| Crystal | Space group | Functional | Bulk modulus [GPa] | observed |
|---|---|---|---|---|
| Co7Rh3 | P3m1 | SevenNet-l3i5 (machine-learned potential) | 189 | - |
| TiZrNbHfO8 | Pm | MACE-MPA-0 (machine-learned potential) | 137 | - |
| L12 Pt3Ag | - | rev-vdW-DF2 | 218 | - |
| Ta2MoN3 | R32 | DFT (PBEsol) | 367 | - |
| Ga2Al2P3As | Amm2 | DFT (r2SCAN) | 86 | - |
| ordered In0.5Ga0.5Se | P-3m1 | MACE-MPA-0+D3(BJ) (machine-learned potential) | 33 | - |
| AgCuI2 | P-4m2 | DFT (PBEsol) | 41 | - |
| Ta3Sb | Pm-3n | DFT (PBE) | 188 | - |
| ordered Bi2Se0.5S2.5 | Pm | SevenNet-l3i5+D3(BJ) (machine-learned potential) | 37 | - |
| Pt2GeSi | Pmn21 | PET-OMAD-S (machine-learned potential) | 175 | - |
| WTi2Si2Ge4 | C2 | PET-OMAD-S (machine-learned potential) | 147 | - |
| ZnCaSrN2 | Cmcm | DFT (PBEsol) | 78 | - |
| Bi4SSe3Te2 | C2/m | PET-MAD-S 1.6+D3(BJ) (machine-learned potential) | 34 | - |
| HfZr2Ni3Sn3 | Imm2 | SevenNet-0 (machine-learned potential) | 119 | - |
| Cr2AgRb3O8 | P-3m1 | MACE-MPA-0 (machine-learned potential) | 26 | - |
| AlGaInAs3 | P3m1 | DFT (PBEsol) | 64 | - |
| ZnTe | F-43m | vdW-DF-cx | 49 | bulk modulus 51 GPa |
| SnRbCsI6 | F-43m | PET-OMAD-S (machine-learned potential) | 12 | - |
| Sn3Cu2Au | C2/m | PET-OMAD-S (machine-learned potential) | 86 | - |
| AlCuNi | Imm2 | DFT (PBE) | 147 | - |
| Al2GaLi3O6 | C2/m | SevenNet-0 (machine-learned potential) | 126 | - |
| cubic HgCsCl3 | - | PET-OMat-S (machine-learned potential) | 27 | - |
| Ti8CN3 | Cmmm | PET-OMat-S (machine-learned potential) | 194 | - |
| NiPd3 | Pm-3m | PET-OMat-S (machine-learned potential) | 158 | - |